According to TM, Nb<sub>3</sub>CN<sub>2</sub> (P-62m) has a formation enthalpy of -1.0 eV/atom.

According to HSE06+D3, PdSe2Br2Cl4 (P-1) (at 4 GPa) has a volume per atom of 24 Å³ per atom.

At the HSE06 level, MoPtZn (P4mm) shows a lowest ω<sub>opt</sub>(Γ) (< 0 if imaginary) of 68.67 cm⁻¹.

According to r2SCAN, RhPtAl<sub>2</sub> (Cmmm) (with the lattice vectors of RhNiAl<sub>2</sub>) has a theoretical electronic band gap of 0.0 eV.

At the PBEsol level, Ag<sub>2</sub>Ga<sub>2</sub>STe<sub>3</sub> (C2) shows a formation enthalpy of -0.3 eV/atom.

According to r2SCAN, KScSe<sub>2</sub> (P-3m1) (remark: without LO-TO splitting) has a highest Γ-point phonon frequency of 288 cm⁻¹.

According to MS-B86bl, AgAlSiSe<sub>4</sub> (I-4) has a formation enthalpy of -0.5 eV/atom.

Experimentally, unstrained Mo (Im-3m) has a volume of 15.58 Å³/atom (diffraction). At the LDA level, Mo ([110] axis strained uniaxially by +1%) shows a volume per atom of 15 Å³ per atom.